First-principles data

compound & symmetry & method & calculated band gap [eV] & experiment \\
\hline
Zn₅SeS₄ & P3m1, no. 156 & DFT-HSE06 & 2.7 & - \\
Ba2Co(SeO3)2Cl2 & Pnnm & DFT-HSE06 & 4.8 & - \\
CeSbOSe₂ & P2₁/m, no. 11 & DFT-r2SCAN & 0.0 & CeSbOSe2 (P4/nmm): band gap 0.6 eV (powder, diffuse reflectance) \\
CaSbO₃ & R3, no. 146 & DFT-HSE06 & 3.5 & - \\
GeBr2 & Cmce & r2SCAN+rVV10 & 2.4 & - \\
Ba₆NiCu & P3̄1c, no. 163 & DFT-r2SCAN & 0.0 & - \\
C₈H₁₀Br₂Cl₄N₆O₂Pd & P1̄, no. 2 & DFT-HSE06 & 3.4 & - \\
Bi₄B₆O₁₅ & C2/c, no. 15 & DFT-HSE06 & 4.6 & - \\